Calculated properties

Calculations on InBSF4 (space group F-43m) with PBE yield a mean atomic volume of 13.5 Å³ per atom. With PET-OMat-S (machine-learned potential), we obtain for Pb3NAs (space group Pnma) (remark: doubtful: it relaxed to a cell whose proportions differ from the given one's by over 8%) a mean atomic volume of 25.0 Å³ per atom. With PBEsol, we obtain for Sr3HfTi2O9 (space group P4/mmm) (biaxially strained by -1.6% in the (110) plane) an E(ε) − E(0) of 7.882 meV/atom and an avg. in-plane stress (+ = tension) of -6.208 GPa. With PBE+U, we obtain for CsMnI3 (space group P63/mmc) a net magnetization of 0.00 μ_B/atom. With MACE-MPA-0 (machine-learned potential), we obtain for MgIn2GeO6 (space group P4/mmm) a softest optical mode frequency at q = 0 (negative if unstable) of -198.7 1/cm. Calculations on ordered In0.75Ga0.25N (space group P-43m) with GFN1-xTB (tight binding) yield a mean atomic volume of 16.1 Å³ per atom. With PBE, we obtain for Li2SbNbO6 (space group R-3) a conduction-band effective mass of 0.69 m₀. In the lab, unstrained BaTiO3 (R3m) shows a volume of 12.85 Å³/atom (diffraction). Calculations on rhombohedral barium titanate (space group R3m) (biaxially strained by -1.5% in the (0001) plane) with PET-OMAD-S (machine-learned potential) yield a mean atomic volume of 12.5 Å³ per atom. Experiment gives CoAs (Pnma) a formation enthalpy of -13.6 kcal/mol (CoP type, 298 K). Calculations on modderite (cobalt arsenide) with PBE yield a ΔEf of -0.29 eV/atom. With PET-OMat-S (machine-learned potential), we obtain for Al2NP (space group P3m1) an incompressibility of 105 GPa. Calculations on ordered Sn0.5Ge0.5O2 (space group Pmn21) (biaxially strained by +1% in the (010) plane) with PBE yield a conduction-band effective mass of 0.16 m₀. With PBE+D3, we obtain for LiAlBr4 (space group P-4m2) (remark: without LO-TO splitting) a maximum zone-center phonon frequency (no LO-TO splitting) of 335 1/cm. Calculations on CdHg2Te3 (space group P3m1) with LAK yield a mean atomic volume of 37.9 Å³ per atom. Calculations on cuprous oxide (space group R-3m) (+1.2% [1-100] uniaxial strain) with PET-OMAD-S (machine-learned potential) yield an E(ε) − E(0) of 0.053 meV/atom and a uniaxial normal stress (compression negative) of 0.058 GPa. Calculations on BaTi2SnO6 (space group P4/mmm) with PBEsol (remark: doubtful) yield a hole effective mass (harmonic mean over directions) of 0.824 m₀. When unstrained LiC (Immm) is measured, the highest zone-centre phonon is 1872 cm⁻¹ (powder, Raman at room temperature). Calculations on LiC (space group Immm) (+4.5% biaxial strain in the (001) plane) with MACE-MPA-0 (machine-learned potential) (remark: without LO-TO splitting) yield a maximum zone-center phonon frequency (no LO-TO splitting) of 1763 1/cm. Calculations on YRu3Si2 (space group P6/mmm) (-3% biaxial strain in the (0001) plane) with PBEsol yield an E(ε) − E(0) of 21.18 meV/atom and an avg. in-plane stress (+ = tension) of -7.507 GPa. Calculations on InGaAl2N4 (space group P-42m) (+1.6% uniaxial strain along [001]) with PBEsol yield an E(ε) − E(0) of 1.325 meV/atom and a uniaxial normal stress (compression negative) of 2.361 GPa. With HSE06@PBE, we obtain for a sheet of Pb2Si4As3P3 (on the lattice of Si4Ge2As3P3) a calculated band gap of 1.47 eV. With PBEsol, we obtain for Mg2Al5 (space group I4/mmm) (-1.2% uniaxial strain along [110]) a cell parameter a of 2.916 Å, a lattice constant c of 29.02 Å, a theoretical density of 2.470 g/cm3, an average nearest-neighbor distance ⟨dNN⟩ of 2.861 Å, a shortest Mg–X distance (X in the first shell) of 2.916 Å and a first-shell Mg bond distance (max.) of 3.019 Å. With r2SCAN, we obtain for SrZnF4 (space group Cmc21) (on the lattice of BaZnF4) a conduction-band effective mass of 0.53 m₀. With r2SCAN+rVV10, we obtain for ilmenite-type SnMnO3 (space group R-3) (at 2.5 GPa) a largest local spin magnetic moment μ_spin of 4.504 μ_B. With rev-vdW-DF2, we obtain for Re4SSeTe6 (space group P3m1) (remark: doubtful) a net magnetization of 0.08 μ_B/atom. With LDA, we obtain for InBN2 (space group P3m1) a mean atomic volume of 10.1 Å³ per atom.